NbWO4 in Cmmm, No. 65, uniaxial strain ∥ [100]: -0.75%; DFT-PBEsol; unit-cell parameter a: 6.930 Å; lattice constant b: 7.042 Å; unit-cell edge length c: 2.775 Å; ρ: 8.358 g/cm^3; mean nearest-neighbour distance: 1.987 Å; minimum first-shell distance around W: 1.947 Å
CsMn2Ta3O10 in P4/mmm, No. 123; PBE+U; formation enthalpy: -2.80 eV per atom
Hg4SSeTe2 in P4/mmm, No. 123; SevenNet-l3i5 (machine-learned potential); arithmetic mean of the Voigt and Reuss shear moduli: 13.70 GPa; E_VRH: 37.64 GPa; C11: 69.46 GPa; C12: 39.41 GPa; C13: 40.54 GPa; C33: 66.32 GPa
ZnWO4 in F-43m; MACE-MPA-0+D3(BJ) (machine-learned potential); arithmetic mean of the Voigt and Reuss shear moduli: 7.64 GPa; E_VRH: 22.00 GPa; C11: 66.42 GPa; C12: 57.80 GPa; C44: 11.22 GPa; Poisson's ratio νH in the Hill approximation: 0.440
Pb2BiVO6 in P4/mmm, No. 123; revTPSS (remark: not the ground state); DOS within ~0.2 eV of EF: 0.071 states/eV per atom; spin polarization around the Fermi energy: 30.05 %; maximum spin magnetic moment on a single atom: 0.949 Bohr magnetons
wurtzite ZnTe; HSE06@PBE; calculated Eg (direct): 2.245 eV; vs measured: ZnTe (P63mc): band gap = 2.3 eV (nanostructure, micro-photoluminescence of single nanowires at room temperature)
K3NbO8 in I-42m, No. 121, (110) in-plane biaxial strain of -2%; optB88-vdW; calculated Eg (direct): 2.913 eV
RbCdSb in P4/nmm, No. 129, (001) in-plane biaxial strain of -1.2%; rSCAN; strain energy per atom: 1.581 meV per atom; avg. in-plane stress (+ = tension): -0.596 GPa
GePbCSn in P3m1, No. 156; DFT-PBEsol; formation enthalpy: 0.88 eV per atom
wurtzite AlN in P63mc, -1% uniaxial strain along [0001]; DFT-PBEsol; lowest optical phonon frequency at Γ (imaginary shown as negative): 237.7 1/cm
Sb2Te3, sheet; PBE+D3(BJ); electron affinity: 4.12 eV
GaAl2AsSb2 in Imm2, No. 44; PW91 (remark: doubtful); electron band mass: 0.06 m_0